{"formula": "La2ReO4Cl2", "sg": "Cmmm, no. 65", "xc": "hybrid DFT (HSE06)", "computed band gap [eV]": 2.05}
{"formula": "BiBO3", "sg": "P212121", "xc": "HSEsol", "computed band gap [eV]": 4.90}
{"formula": "NaY11Zr3TcO24", "sg": "P1, no. 1", "xc": "r2SCANh", "computed band gap [eV]": 2.81}
{"formula": "Bi4Au2O9", "sg": "P-42_1c, no. 114", "xc": "DFT (r2SCAN)", "computed band gap [eV]": 1.37}
{"formula": "RuOsP4", "sg": "P2/m, no. 10", "xc": "hybrid DFT (HSE06)", "computed band gap [eV]": 1.18}
{"formula": "KCuHfSe3", "sg": "P2_1/m, no. 11", "xc": "hybrid DFT (HSE06)", "computed band gap [eV]": 1.13, "lab value": "band gap = 1.3 eV (powder, diffuse reflectance)"}
{"formula": "beta-tellurium trioxide", "xc": "hybrid DFT (HSE06)", "computed band gap [eV]": 3.02, "lab value": "band gap = 3.25 eV (VF3-type rhombohedral (phase I, beta-TeO3), powder)"}
{"formula": "ordered In0.2Al0.8N", "sg": "Cmc2_1, no. 36", "xc": "DD-RSH-CAM with spin-orbit coupling", "computed band gap [eV]": 4.82, "lab value": "In0.2Al0.8N (alloy, P63mc): band gap = 4.44 eV (film, in the basal plane, 300 K, spectroscopic ellipsometry)"}
{"formula": "ordered inverse spinel Mg2VO4", "sg": "P4_122, no. 91", "xc": "hybrid DFT (HSE06)", "computed band gap [eV]": 2.90}
{"formula": "Hg2Ta2O7", "sg": "Fd-3m", "xc": "DD-r2SCANH with spin-orbit coupling", "computed band gap [eV]": 2.26, "lab value": "band gap = 1.8 eV"}
{"formula": "Sr11EuBi12Cu12S36", "sg": "Pm", "xc": "r2SCANh", "computed band gap [eV]": 1.14}
{"formula": "NaY3SiS7", "sg": "P63", "xc": "DFT (r2SCAN)", "computed band gap [eV]": 2.58}